Relaxed structures from a DFT study of Zr on Hf's site in HfSiO4 (I41/amd)

They can include metastable forms and reference structures, such as a clean host or a free molecule. Learned potentials proposed many of the starting structures, and made any amorphous part.

A periodic cell (Hf15O64Si16Zr, charge +2), relaxed in DD-RSH-CAM:
96
Lattice="6.5812 -6.5812 5.9708 6.5812 6.5812 5.9708 -6.5812 -6.5812 5.9708" pbc="T T T"
O -1.185 -1.677 2.647
O 1.216 -1.65 2.69
Si -0.007 -1.662 3.745
Hf 3.29 1.631 3.747
O 3.285 -2.836 4.153
O 3.267 -0.437 4.158
O -0.051 -2.852 4.84
O -0.058 -0.47 4.836
Hf -0.009 -4.95 5.224
Si 3.24 -1.639 5.223
O -2.095 -4.912 5.647
O 2.077 -4.888 5.629
O 4.495 -4.912 5.638
O 4.516 1.616 5.644
O -4.507 -4.9 5.658
O 2.097 1.639 5.651
O 2.048 -1.653 6.309
O 4.459 -1.599 6.294
Si -3.296 -4.906 6.731
Si 3.284 -4.904 6.704
Hf 0.014 -1.664 6.707
Si 3.307 1.634 6.722
Zr 6.398 -1.733 6.831
Hf 6.617 4.937 6.754
O 0.034 -6.157 7.133
O 6.583 -6.157 7.145
O 6.537 0.417 7.094
O 6.594 2.837 7.132
O -0.04 -3.737 7.162
O 6.586 -3.749 7.172
O -3.275 -6.118 7.806
O 3.282 -6.118 7.753
O -3.327 -3.697 7.816
O 3.305 -3.698 7.79
O 3.283 0.431 7.805
O 3.328 2.842 7.788
Hf 3.34 -8.22 8.14
Hf -3.28 -8.212 8.226
Si 0.011 -4.961 8.219
Si 6.592 -4.969 8.235
Si 6.567 1.612 8.199
Hf 3.25 -1.623 8.256
O 1.257 -8.377 8.568
O 1.205 -1.654 8.626
O 7.799 -1.662 8.562
O -1.182 -1.649 8.621
O -1.157 -8.149 8.715
O 5.372 -1.671 8.672
O -1.165 -5.024 9.337
O 7.791 -4.974 9.309
O 1.217 -4.923 9.296
O 5.386 -4.934 9.298
O 5.37 1.624 9.284
O 7.77 1.629 9.276
Si 0.097 -8.434 9.643
Hf 3.31 -4.887 9.682
Si 6.627 -1.66 9.706
Si 0.018 -1.641 9.707
Hf 3.286 1.65 9.707
Hf 9.858 1.67 9.702
O 3.375 -6.969 9.991
O 3.233 -9.406 10.095
O 3.293 -2.825 10.139
O 3.286 -0.429 10.142
O 9.9 -0.436 10.149
O 9.921 -2.846 10.152
O -0.09 -9.496 10.802
O 0.615 -7.207 10.806
O 6.634 -2.86 10.777
O 0.013 -2.841 10.787
O 0.015 -0.456 10.787
O 6.623 -0.454 10.766
Si 3.219 -8.134 11.037
Hf -0.011 -11.572 11.2
Hf 6.58 -4.95 11.213
Hf 0.03 -4.831 11.214
Si 3.312 -1.628 11.225
Si 9.907 -1.64 11.221
O 1.61 -7.797 11.649
O 2.092 -4.927 11.618
O 4.495 -4.949 11.622
O 4.117 -8.2 12.333
O 2.108 -1.637 12.301
O 4.522 -1.636 12.298
O 8.694 -1.641 12.265
O 11.117 -1.641 12.276
Si 3.295 -4.938 12.702
Hf 6.608 -1.655 12.662
O 6.575 -6.17 13.109
O 6.552 -3.747 13.112
O 3.24 -6.15 13.78
O 3.31 -3.727 13.777
Si 6.57 -4.961 14.182
Hf 3.357 -8.21 14.328
O 5.365 -4.978 15.255
O 7.775 -4.937 15.26

A periodic cell (Hf15O64Si16Zr, charge +1, net moment 1 μB), relaxed in DD-RSH-CAM with forces of up to 0.22 eV/Å left:
96
Lattice="6.5812 -6.5812 5.9708 6.5812 6.5812 5.9708 -6.5812 -6.5812 5.9708" pbc="T T T"
O -1.203 -1.668 2.653
O 1.202 -1.669 2.652
Si 0 -1.668 3.719
Hf 3.307 1.652 3.727
O 3.318 -2.842 4.143
O 3.25 -0.421 4.152
O 0 -2.841 4.825
O 0.001 -0.453 4.786
Hf -0.001 -4.897 5.207
Si 3.295 -1.633 5.213
O -2.078 -4.923 5.64
O 2.078 -4.921 5.64
O 4.484 1.639 5.644
O 2.05 1.697 5.645
O -4.488 -4.94 5.657
O 4.487 -4.941 5.657
O 2.092 -1.638 6.299
O 4.521 -1.621 6.269
Si -3.28 -4.924 6.72
Si 3.28 -4.924 6.72
Zr 6.581 -1.673 6.724
Hf 0 -1.633 6.719
Si 3.267 1.654 6.715
Hf 6.582 4.914 6.721
O 6.581 -6.169 7.144
O 0.001 -6.074 7.095
O 6.581 -3.754 7.103
O 6.581 2.836 7.122
O -0.002 -3.69 7.154
O 6.58 0.425 7.157
O -3.283 -6.126 7.795
O 3.281 -6.126 7.795
O -3.279 -3.717 7.792
O 3.28 -3.717 7.792
O 3.293 0.44 7.78
O 3.251 2.853 7.799
Hf -3.297 -8.211 8.199
Hf 3.297 -8.212 8.199
Si 0 -4.908 8.222
Si 6.581 -4.945 8.183
Hf 3.29 -1.633 8.21
Si 6.581 1.639 8.212
O -1.247 -8.084 8.613
O 1.246 -8.089 8.609
O 5.377 -1.698 8.644
O 7.786 -1.699 8.644
O -1.195 -1.601 8.612
O 1.195 -1.603 8.612
Si -0.001 -8.856 9.241
O -1.203 -4.935 9.294
O 1.203 -4.932 9.294
O 5.379 -4.938 9.261
O 7.782 -4.937 9.26
O 5.38 1.662 9.286
O 7.783 1.661 9.286
Hf 3.274 -4.929 9.698
Si 6.581 -1.69 9.717
Si 0 -1.647 9.698
Hf 3.299 1.641 9.711
Hf 9.864 1.642 9.711
O 3.266 -9.423 10.114
O 3.328 -7.002 10.122
O 3.271 -2.849 10.112
O 9.895 -2.849 10.112
O 3.307 -0.443 10.112
O 9.855 -0.443 10.112
O -0.002 -9.573 10.651
O 6.582 -0.438 10.748
O 0.002 -7.044 10.811
O -0.001 -2.863 10.758
O 0.001 -0.492 10.82
O 6.581 -2.865 10.858
Hf 6.581 -5.001 11.073
Hf 0 -11.606 11.231
Si 3.286 -8.214 11.183
Hf -0.001 -4.89 11.212
Si 3.29 -1.646 11.188
Si 9.874 -1.646 11.187
O 2.097 -4.94 11.616
O 4.53 -4.886 11.616
O 2.06 -8.205 12.24
O 4.507 -1.632 12.246
O 8.656 -1.634 12.245
O 4.49 -8.216 12.268
O 2.091 -1.652 12.27
O 11.072 -1.65 12.271
Hf 6.582 -1.487 12.623
Si 3.314 -4.927 12.687
O 6.583 -5.96 13.031
O 3.286 -6.141 13.751
O 3.333 -3.729 13.77
O 6.577 -3.423 13.843
Hf 3.292 -8.215 14.181
Si 6.581 -4.989 14.297
O 5.359 -5.12 15.322
O 7.803 -5.115 15.321

A periodic cell (Hf15O64Si16Zr), relaxed in DD-RSH-CAM with forces of up to 0.14 eV/Å left:
96
Lattice="6.5812 -6.5812 5.9708 6.5812 6.5812 5.9708 -6.5812 -6.5812 5.9708" pbc="T T T"
O -1.205 -1.646 2.657
O 1.205 -1.646 2.656
Si 0 -1.646 3.731
Hf 3.292 1.645 3.734
O 3.291 -2.852 4.148
O 3.291 -0.44 4.148
O 0 -2.851 4.806
O 0 -0.441 4.806
Hf 0.001 -4.937 5.224
Si 3.289 -1.646 5.222
O -4.495 -4.937 5.641
O -2.086 -4.937 5.64
O 2.086 -4.937 5.641
O 4.496 -4.937 5.642
O 2.086 1.644 5.642
O 4.497 1.644 5.642
O 2.084 -1.646 6.296
O 4.493 -1.646 6.299
Si -3.29 -4.937 6.716
Si 3.291 -4.937 6.717
Hf 0.001 -1.646 6.718
Zr 6.58 -1.645 6.717
Si 3.291 1.645 6.716
Hf 6.58 4.934 6.715
O 0 -6.142 7.134
O 6.582 -6.143 7.136
O 0 -3.732 7.133
O 6.582 -3.735 7.133
O 6.582 0.443 7.132
O 6.582 2.851 7.136
O -3.29 -6.141 7.792
O 3.291 -6.142 7.792
O -3.29 -3.732 7.791
O 3.291 -3.731 7.791
O 3.291 0.439 7.791
O 3.291 2.849 7.792
Hf -3.29 -8.228 8.21
Hf 3.291 -8.228 8.206
Si 0 -4.936 8.209
Si 6.581 -4.938 8.21
Hf 3.291 -1.647 8.209
Si 6.581 1.646 8.21
O -1.204 -8.227 8.626
O 1.205 -8.228 8.626
O -1.205 -1.646 8.627
O 1.206 -1.646 8.627
O 5.376 -1.647 8.629
O 7.787 -1.646 8.628
O -1.205 -4.936 9.283
O 1.205 -4.936 9.284
O 5.376 -4.936 9.285
O 7.787 -4.937 9.284
O 5.376 1.644 9.285
O 7.787 1.644 9.284
Si 0 -8.228 9.701
Hf 3.29 -4.936 9.7
Si 0 -1.646 9.702
Si 6.582 -1.646 9.702
Hf 3.29 1.643 9.7
Hf 9.873 1.644 9.703
O 3.291 -9.433 10.119
O 3.291 -7.022 10.119
O 3.29 -2.851 10.12
O 9.873 -2.851 10.12
O 3.29 -0.441 10.12
O 9.873 -0.441 10.12
O 0 -9.432 10.776
O 0 -7.023 10.775
O 0 -2.852 10.776
O 6.581 -2.851 10.777
O 0.001 -0.441 10.776
O 6.581 -0.442 10.778
Hf 0 -11.518 11.193
Si 3.292 -8.227 11.193
Hf -0.001 -4.936 11.194
Hf 6.583 -4.936 11.196
Si 3.291 -1.646 11.195
Si 9.872 -1.646 11.194
O 2.086 -4.937 11.612
O 4.496 -4.937 11.611
O 2.09 -8.228 12.272
O 4.497 -8.228 12.268
O 2.086 -1.646 12.271
O 4.496 -1.646 12.27
O 8.667 -1.646 12.268
O 11.077 -1.646 12.27
Si 3.291 -4.937 12.687
Hf 6.583 -1.647 12.687
O 6.581 -6.142 13.104
O 6.581 -3.732 13.105
O 3.291 -6.142 13.761
O 3.291 -3.733 13.762
Hf 3.291 -8.227 14.183
Si 6.582 -4.937 14.18
O 5.376 -4.937 15.254
O 7.786 -4.937 15.255

A periodic cell (Hf15O64Si16Zr, charge -1, net moment 1 μB), relaxed in DD-RSH-CAM with forces of up to 0.11 eV/Å left:
96
Lattice="6.5812 -6.5812 5.9708 6.5812 6.5812 5.9708 -6.5812 -6.5812 5.9708" pbc="T T T"
O -1.207 -1.646 2.66
O 1.208 -1.646 2.661
Si 0 -1.646 3.731
Hf 3.292 1.645 3.73
O 3.272 -2.85 4.139
O 3.272 -0.442 4.14
O 0 -2.854 4.802
O 0 -0.439 4.802
Hf -0.001 -4.931 5.225
Si 3.253 -1.646 5.221
O -4.488 -4.943 5.636
O -2.081 -4.936 5.647
O 2.082 -4.936 5.646
O 4.488 -4.943 5.636
O 2.082 1.643 5.646
O 4.488 1.651 5.636
O 2.033 -1.646 6.28
O 4.409 -1.646 6.314
Si -3.29 -4.937 6.717
Si 3.29 -4.937 6.716
Hf -0.001 -1.646 6.725
Zr 6.582 -1.646 6.716
Si 3.29 1.645 6.716
Hf 6.582 4.935 6.708
O 0.001 -6.142 7.14
O 6.581 -3.819 7.119
O 0.001 -3.735 7.136
O 6.581 0.526 7.119
O 6.581 -6.195 7.153
O 6.581 2.903 7.153
O -3.292 -6.146 7.786
O 3.292 -6.146 7.786
O -3.284 -3.739 7.797
O 3.285 -3.74 7.797
O 3.285 0.447 7.797
O 3.292 2.853 7.786
Hf -3.296 -8.227 8.207
Hf 3.296 -8.227 8.209
Si 6.582 -4.975 8.211
Si 0 -4.937 8.216
Hf 3.31 -1.646 8.191
Si 6.582 1.683 8.211
O -1.208 -8.228 8.61
O 1.208 -8.228 8.609
O -1.207 -1.646 8.629
O 1.208 -1.646 8.628
O 5.353 -1.646 8.683
O 7.81 -1.646 8.684
O 5.377 -4.956 9.293
O 7.786 -4.956 9.293
O -1.21 -4.933 9.281
O 1.211 -4.932 9.28
O 5.377 1.664 9.293
O 7.786 1.664 9.293
Si 0.001 -8.227 9.688
Hf 3.29 -4.936 9.703
Si 0 -1.646 9.702
Si 6.581 -1.646 9.715
Hf 3.29 1.643 9.703
Hf 9.873 1.643 9.701
O 3.31 -9.432 10.11
O 3.31 -7.023 10.111
O 3.287 -2.857 10.123
O 9.876 -2.857 10.123
O 3.287 -0.435 10.123
O 9.876 -0.436 10.123
O 0 -9.456 10.72
O 0 -6.999 10.72
O 0 -2.854 10.775
O 6.582 -2.854 10.794
O 0 -0.439 10.775
O 6.582 -0.438 10.794
Hf 0.001 -11.499 11.214
Si 3.329 -8.227 11.192
Hf 0.001 -4.956 11.214
Hf 6.581 -4.943 11.195
Si 3.291 -1.646 11.188
Si 9.872 -1.646 11.188
O 2.094 -4.931 11.607
O 4.5 -4.938 11.618
O 2.173 -8.228 12.284
O 4.549 -8.227 12.25
O 2.089 -1.646 12.267
O 4.496 -1.646 12.263
O 8.667 -1.646 12.264
O 11.074 -1.646 12.268
Si 3.291 -4.936 12.687
Hf 6.581 -1.646 12.687
O 6.582 -6.139 13.107
O 6.582 -3.732 13.111
O 3.297 -6.134 13.767
O 3.29 -3.728 13.757
Hf 3.272 -8.228 14.16
Si 6.581 -4.937 14.186
O 5.371 -4.941 15.251
O 7.792 -4.941 15.251

A periodic cell (Hf15O64Si16Zr, charge -2), relaxed in DD-RSH-CAM with forces of up to 0.13 eV/Å left:
96
Lattice="6.5812 -6.5812 5.9708 6.5812 6.5812 5.9708 -6.5812 -6.5812 5.9708" pbc="T T T"
O -1.203 -1.652 2.665
O 1.215 -1.648 2.657
Si 0.008 -1.648 3.728
Hf 3.294 1.639 3.728
O 3.259 -2.855 4.12
O 3.266 -0.446 4.135
O 0.004 -2.859 4.792
O 0.008 -0.441 4.8
Hf 0.009 -4.934 5.224
Si 3.245 -1.659 5.212
O -4.475 -4.937 5.639
O -2.073 -4.937 5.639
O 2.091 -4.936 5.647
O 4.488 -4.934 5.624
O 2.088 1.645 5.65
O 4.487 1.661 5.623
O 2.032 -1.656 6.276
O 4.412 -1.66 6.289
Si -3.276 -4.936 6.713
Si 3.303 -4.934 6.714
Hf 0 -1.651 6.726
Zr 6.567 -1.671 6.712
Si 3.302 1.648 6.714
Hf 6.586 4.926 6.701
O -0.001 -6.148 7.137
O 6.577 -3.825 7.138
O 0 -3.746 7.137
O 6.565 0.494 7.111
O 6.58 2.876 7.149
O 6.58 -6.204 7.151
O -3.28 -6.15 7.778
O 3.302 -6.147 7.781
O -3.265 -3.75 7.804
O 3.303 -3.749 7.803
O 3.3 0.449 7.789
O 3.3 2.852 7.788
Hf -3.292 -8.23 8.198
Hf 3.303 -8.228 8.204
Si 6.578 -4.991 8.215
Si 0.001 -4.944 8.214
Hf 3.328 -1.649 8.175
Si 6.575 1.654 8.204
O -1.205 -8.219 8.611
O 1.213 -8.214 8.603
O -1.197 -1.645 8.635
O 1.224 -1.64 8.625
O 5.377 -1.651 8.691
O 7.833 -1.646 8.679
O 5.381 -4.977 9.307
O 7.791 -4.971 9.291
O -1.208 -4.944 9.281
O 1.218 -4.939 9.271
O 5.378 1.648 9.296
O 7.789 1.645 9.28
Si 0.008 -8.213 9.686
Hf 3.291 -4.941 9.7
Si 0.018 -1.639 9.699
Si 6.607 -1.649 9.714
Hf 3.291 1.636 9.7
Hf 9.877 1.636 9.697
O 3.303 -9.439 10.102
O 3.301 -7.028 10.117
O 3.295 -2.865 10.117
O 9.874 -2.863 10.118
O 3.296 -0.437 10.126
O 9.88 -0.437 10.127
O 0.006 -9.442 10.708
O 0.01 -6.985 10.718
O 0.012 -2.853 10.763
O 6.6 -2.862 10.788
O 0.016 -0.432 10.773
O 6.605 -0.443 10.795
Hf 0.008 -11.49 11.221
Si 3.309 -8.242 11.194
Hf 0.006 -4.954 11.214
Hf 6.588 -4.948 11.199
Si 3.297 -1.655 11.182
Si 9.873 -1.654 11.185
O 2.101 -4.929 11.61
O 4.504 -4.935 11.611
O 4.532 -8.237 12.249
O 2.149 -8.253 12.288
O 2.102 -1.661 12.267
O 4.504 -1.655 12.255
O 8.67 -1.656 12.262
O 11.071 -1.656 12.262
Si 3.3 -4.937 12.685
Hf 6.588 -1.65 12.684
O 6.576 -6.134 13.102
O 6.582 -3.733 13.114
O 3.307 -6.137 13.759
O 3.302 -3.733 13.758
Hf 3.283 -8.232 14.155
Si 6.581 -4.94 14.187
O 7.8 -4.941 15.243
O 5.37 -4.942 15.252

A periodic cell (Hf15O64Si16Zr, charge -2, net moment 2 μB), relaxed in DD-RSH-CAM with forces of up to 0.19 eV/Å left:
96
Lattice="6.5812 -6.5812 5.9708 6.5812 6.5812 5.9708 -6.5812 -6.5812 5.9708" pbc="T T T"
O -1.208 -1.656 2.661
O 1.217 -1.656 2.661
Si 0.005 -1.651 3.722
Hf 3.297 1.641 3.732
O 3.27 -2.846 4.13
O 3.282 -0.445 4.142
O 0.006 -2.853 4.798
O 0.006 -0.444 4.793
Hf 0.004 -4.94 5.213
Si 3.259 -1.652 5.218
O -4.414 -4.934 5.622
O 4.424 -4.934 5.622
O 4.489 1.645 5.637
O -2.037 -4.941 5.663
O 2.047 -4.94 5.662
O 2.088 1.637 5.651
O 2.038 -1.651 6.271
O 4.407 -1.655 6.32
Si -3.259 -4.939 6.717
Si 3.269 -4.939 6.716
Hf 0.005 -1.651 6.722
Zr 6.589 -1.67 6.686
Si 3.295 1.639 6.721
Hf 6.587 4.949 6.681
O 0.005 -6.148 7.142
O 0.005 -3.734 7.137
O 6.585 0.516 7.122
O 6.586 -6.225 7.204
O 6.586 -3.812 7.162
O 6.586 2.901 7.156
O -3.276 -6.147 7.794
O 3.287 -6.146 7.793
O -3.262 -3.745 7.806
O 3.273 -3.744 7.806
O 3.295 0.436 7.792
O 3.301 2.852 7.781
Hf -3.288 -8.233 8.202
Hf 3.297 -8.232 8.203
Si 6.587 -4.984 8.222
Si 0.005 -4.94 8.21
Hf 3.31 -1.651 8.192
Si 6.586 1.679 8.211
O -1.202 -8.21 8.593
O 1.211 -8.21 8.593
O -1.202 -1.668 8.617
O 1.211 -1.668 8.617
O 5.354 -1.649 8.675
O 7.817 -1.648 8.677
O 5.381 -4.963 9.307
O 7.792 -4.963 9.309
O -1.208 -4.935 9.271
O 1.219 -4.935 9.27
O 5.375 1.657 9.285
O 7.797 1.657 9.285
Si 0.005 -8.201 9.679
Hf 3.295 -4.94 9.705
Si 0.005 -1.68 9.697
Si 6.585 -1.654 9.703
Hf 3.274 1.641 9.722
Hf 9.899 1.641 9.72
O 3.319 -9.427 10.099
O 3.308 -7.026 10.112
O 3.29 -2.863 10.126
O 9.881 -2.863 10.126
O 3.295 -0.448 10.115
O 9.877 -0.448 10.115
O 0.006 -9.383 10.729
O 0.005 -6.956 10.693
O 0.005 -2.902 10.752
O 6.587 -2.86 10.781
O 0.006 -0.514 10.783
O 6.587 -0.451 10.784
Hf 0.005 -11.508 11.212
Si 3.333 -8.233 11.187
Hf 0.005 -4.957 11.217
Hf 6.585 -4.945 11.197
Si 3.295 -1.65 11.187
Si 9.878 -1.65 11.187
O 2.101 -4.936 11.607
O 4.503 -4.944 11.622
O 4.555 -8.232 12.241
O 2.185 -8.236 12.288
O 2.1 -1.657 12.271
O 11.072 -1.657 12.272
O 4.503 -1.649 12.255
O 8.67 -1.649 12.255
Si 3.296 -4.942 12.692
Hf 6.586 -1.649 12.679
O 6.587 -6.146 13.092
O 6.587 -3.734 13.096
O 3.297 -6.145 13.762
O 3.29 -3.729 13.752
Hf 3.279 -8.233 14.161
Si 6.586 -4.941 14.174
O 5.359 -4.947 15.206
O 7.814 -4.947 15.206

A periodic cell (Hf15O64Si16Zr, charge +1, net moment 1 μB), relaxed in DD-RSH-CAM:
96
Lattice="6.5812 -6.5812 5.9708 6.5812 6.5812 5.9708 -6.5812 -6.5812 5.9708" pbc="T T T"
O -1.2 -1.642 2.661
O 1.201 -1.642 2.661
Si 0 -1.65 3.74
Hf 3.284 1.648 3.731
O 3.29 -2.849 4.149
O 3.302 -0.44 4.144
O 0 -2.856 4.812
O 0 -0.45 4.818
Hf 0 -4.935 5.225
Si 3.296 -1.643 5.221
O -4.498 -4.936 5.646
O -2.084 -4.937 5.641
O 2.085 -4.937 5.641
O 4.499 -4.936 5.646
O 2.094 1.645 5.642
O 4.509 1.642 5.644
O 2.103 -1.649 6.308
O 4.537 -1.61 6.262
Si -3.289 -4.933 6.717
Si 3.29 -4.933 6.717
Hf 0 -1.652 6.712
Si 3.297 1.643 6.719
Hf 6.582 4.956 6.736
Zr 6.581 -1.694 6.804
O 0.001 -6.157 7.149
O 6.582 -6.147 7.144
O 0 -3.738 7.141
O 6.582 0.443 7.097
O 6.582 2.86 7.139
O 6.582 -3.747 7.156
O -3.285 -6.138 7.795
O 3.286 -6.138 7.795
O -3.299 -3.724 7.79
O 3.3 -3.724 7.79
O 3.296 0.438 7.792
O 3.303 2.85 7.791
Hf -3.316 -8.229 8.205
Hf 3.317 -8.229 8.204
Si 6.582 -4.953 8.229
Si 0.001 -4.944 8.214
Hf 3.277 -1.64 8.216
Si 6.582 1.631 8.2
O -1.221 -8.267 8.626
O 1.222 -8.267 8.626
O 5.376 -1.656 8.642
O 7.787 -1.656 8.642
O -1.204 -1.636 8.625
O 1.204 -1.636 8.626
O -1.197 -4.935 9.304
O 1.197 -4.934 9.304
O 5.378 -4.948 9.298
O 7.785 -4.948 9.298
O 5.38 1.631 9.278
O 7.784 1.631 9.278
Si 0 -8.385 9.622
Hf 3.298 -4.933 9.702
Si 6.582 -1.653 9.718
Si 0 -1.615 9.693
Hf 3.293 1.647 9.703
Hf 9.87 1.647 9.702
O 3.292 -9.43 10.12
O 3.28 -7.021 10.114
O 3.278 -2.849 10.12
O 9.885 -2.849 10.12
O 3.287 -0.442 10.117
O 9.877 -0.442 10.117
O 0 -7.019 10.664
O 0 -9.444 10.796
O 6.582 -2.857 10.787
O 0 -2.812 10.781
O 0 -0.427 10.779
O 6.582 -0.447 10.784
Hf 0 -11.542 11.2
Si 3.286 -8.224 11.191
Hf 6.582 -4.95 11.21
Hf 0 -4.797 11.208
Si 3.286 -1.643 11.195
Si 9.878 -1.644 11.195
O 2.073 -4.939 11.615
O 4.488 -4.936 11.613
O 2.045 -8.191 12.232
O 4.478 -8.23 12.279
O 2.08 -1.641 12.272
O 4.492 -1.644 12.269
O 8.671 -1.644 12.268
O 11.084 -1.641 12.272
Si 3.285 -4.938 12.689
Hf 6.582 -1.65 12.653
O 6.582 -6.146 13.106
O 6.582 -3.731 13.111
O 3.286 -6.143 13.763
O 3.279 -3.731 13.762
Hf 3.305 -8.221 14.186
Si 6.582 -4.943 14.181
O 5.378 -4.931 15.258
O 7.785 -4.931 15.258

A periodic cell (Hf15O64Si16Zr, charge -2, net moment 2 μB), relaxed in HSE06 with forces of up to 0.11 eV/Å left:
96
Lattice="6.5812 -6.5812 5.9708 6.5812 6.5812 5.9708 -6.5812 -6.5812 5.9708" pbc="T T T"
O -1.215 -1.655 2.661
O 1.225 -1.655 2.661
Si 0.005 -1.65 3.725
Hf 3.299 1.641 3.73
O 3.275 -2.855 4.127
O 3.287 -0.438 4.139
O 0.005 -2.861 4.799
O 0.005 -0.434 4.795
Hf 0.004 -4.939 5.218
Si 3.265 -1.653 5.218
O -4.437 -4.935 5.619
O 4.447 -4.935 5.618
O 2.08 1.637 5.647
O 4.496 1.646 5.633
O -2.039 -4.942 5.657
O 2.049 -4.942 5.656
O 2.036 -1.65 6.273
O 4.423 -1.657 6.318
Si -3.267 -4.939 6.713
Si 3.277 -4.939 6.713
Hf 0.004 -1.653 6.723
Zr 6.587 -1.664 6.693
Si 3.295 1.64 6.718
Hf 6.587 4.941 6.687
O 0.005 -6.157 7.14
O 6.586 -3.801 7.149
O 0.005 -3.729 7.137
O 6.586 0.502 7.119
O 6.586 -6.221 7.192
O 6.586 2.901 7.154
O -3.284 -6.154 7.792
O 3.293 -6.153 7.792
O -3.268 -3.737 7.805
O 3.278 -3.738 7.805
O 3.292 0.431 7.793
O 3.298 2.858 7.784
Hf -3.287 -8.232 8.201
Hf 3.298 -8.232 8.203
Si 6.586 -4.976 8.219
Si 0.005 -4.941 8.211
Hf 3.312 -1.651 8.191
Si 6.586 1.671 8.21
O -1.208 -8.22 8.597
O 1.218 -8.22 8.596
O -1.21 -1.66 8.62
O 1.22 -1.66 8.619
O 5.35 -1.65 8.673
O 7.824 -1.65 8.673
O 5.373 -4.959 9.306
O 7.799 -4.959 9.306
O -1.216 -4.935 9.273
O 1.226 -4.935 9.272
O 5.371 1.655 9.289
O 7.801 1.655 9.289
Si 0.005 -8.21 9.685
Hf 3.292 -4.94 9.704
Si 0.005 -1.671 9.7
Si 6.587 -1.653 9.704
Hf 3.281 1.64 9.718
Hf 9.891 1.64 9.716
O 3.316 -9.437 10.099
O 3.305 -7.019 10.11
O 3.29 -2.87 10.123
O 9.882 -2.869 10.123
O 3.294 -0.438 10.115
O 9.879 -0.439 10.115
O 0.005 -9.407 10.735
O 0.005 -6.961 10.704
O 0.005 -2.9 10.757
O 6.587 -2.868 10.784
O 0.005 -0.488 10.784
O 6.587 -0.442 10.788
Hf 0.006 -11.506 11.211
Si 3.326 -8.234 11.188
Hf 0.006 -4.956 11.214
Hf 6.585 -4.944 11.197
Si 3.295 -1.65 11.186
Si 9.878 -1.65 11.186
O 2.095 -4.935 11.605
O 4.512 -4.944 11.619
O 4.555 -8.232 12.243
O 2.168 -8.238 12.289
O 2.092 -1.656 12.271
O 11.08 -1.656 12.271
O 4.51 -1.648 12.256
O 8.663 -1.648 12.257
Si 3.297 -4.942 12.689
Hf 6.585 -1.649 12.681
O 6.587 -6.152 13.094
O 6.587 -3.726 13.099
O 3.299 -6.151 13.764
O 3.293 -3.723 13.754
Hf 3.28 -8.232 14.16
Si 6.586 -4.941 14.177
O 5.355 -4.946 15.218
O 7.817 -4.946 15.217
